DFT results

Formula, Symmetry, System, Theory, Remark, Result, measured
zinc-blende GaAs, F-43m, -, "PET-OMat, harmonic, on a structure that the potential relaxed and DFT didn't", -, TO phonon at Γ 252 cm⁻¹, "zone-centre TO phonon = 271 cm⁻¹ (300 K, absorption spectra)"
rocksalt cobalt monoxide, -, -, vdW-DF3-opt2, "the same as without the splitting, since it is a metal in vdW-DF3-opt2", highest phonon at Γ with LO-TO splitting 374 cm⁻¹, "zone-centre LO phonon = 520 cm⁻¹ (rock-salt, neutron scattering)"
HgCdSBr, "Cmmm, orthorhombic", -, BEEF-vdW, -, lattice constant a 9.814 Å; lattice constant b 17.805 Å; lattice constant c 5.549 Å, -
Cs2Ag2TiS4, "P4_2/mcm, tetragonal", r2SCAN+rVV10 optimized structure, G0W0@HSE06, -, calculated least direct gap 3.51 eV, -
Tb4GaSbS9, "Aea2, orthorhombic", -, vdW-DF3-opt2, -, formation energy -1.67 eV/atom, -
413 MAX phase AlTi4N3, -, -, DFT (r2SCAN), -, isotropic shear modulus 164 GPa; isotropic Young's modulus 391 GPa; isotropic Poisson's ratio 0.194; elastic constant C11 437 GPa; elastic constant C12 108 GPa; elastic constant C13 108 GPa, "shear modulus = 127 GPa (polycrystal, 295 K, ultrasonic pulse-echo), Young's modulus = 310 GPa (polycrystal, under 1 vol% TiN), Poisson's ratio = 0.22"
yellow-phase cesium tin triiodide, "Pnma, orthorhombic", r2SCAN+rVV10 optimized structure, G0W0@PBE, -, calculated band gap 3.19 eV, -
K2Sn2S5, "C2/c, monoclinic", -, rVV10, -, volume 26.9 Å³/atom, -
Aurivillius-phase strontium bismuth niobate, "Cmc2_1, orthorhombic", -, hybrid DFT (HSE06), -, formation energy -2.32 eV/atom, -
Mg2Si, Fm-3m, -, MS2, -, TO phonon at Γ 284 cm⁻¹, "zone-centre TO phonon = 267 cm⁻¹ (fluorite, infrared-active F1u mode)"
K4Si23, Pm-3n, -, DFT-PBEsol, -, longitudinal speed of sound 7.78 km/s; transverse speed of sound 4.66 km/s; Debye temperature 565 K, Debye temperature = 577 K (type-I clathrate)
zircon-type cerium orthovanadate, -, -, r2SCAN+rVV10, -, cohesive energy 6.71 eV per atom, -
chalcopyrite CuInS2, I-42d, -, DFT-PBE, -, longitudinal speed of sound 4.63 km/s; transverse speed of sound 2.36 km/s; Debye temperature 279 K, "Debye temperature = 273 K (chalcopyrite, low-temperature limit, T to 0 K)"
NaCeP2Se6, "P2_1/c, monoclinic", r2SCAN+rVV10 optimized structure, TASK, -, calculated band gap 0.76 eV, -
chalcopyrite copper gallium telluride, -, -, r2SCAN+rVV10, -, volume 26.9 Å³/atom, -
AlB2-type thorium disilicide, -, -, DFT-PBEsol, -, lattice constant a 4.095 Å, "a = 4.136, c = 4.126 Å (AlB2 type, high-temperature phase)"